Benchmark for MnNb3O6 (Immm)

Volume: lab: 11.77 Å³/atom (298 K, diffraction) | calculated: DFT (PBE) 11.94 Å³/atom; r2SCAN meta-GGA 11.79 Å³/atom; r2SCAN+U 11.83 Å³/atom